Calculated properties

Calculations on Sn2Ge3 [Imm2] with SevenNet-l3i5 (machine-learned potential) yield a volume per atom of 28.1 A^3/atom. Measurements on ScCu2In (Fm-3m) find a volume of 16.09 Å³/atom (diffraction). Calculations on Heusler ScCu2In with PBEsol yield a volume per atom of 15.8 A^3/atom.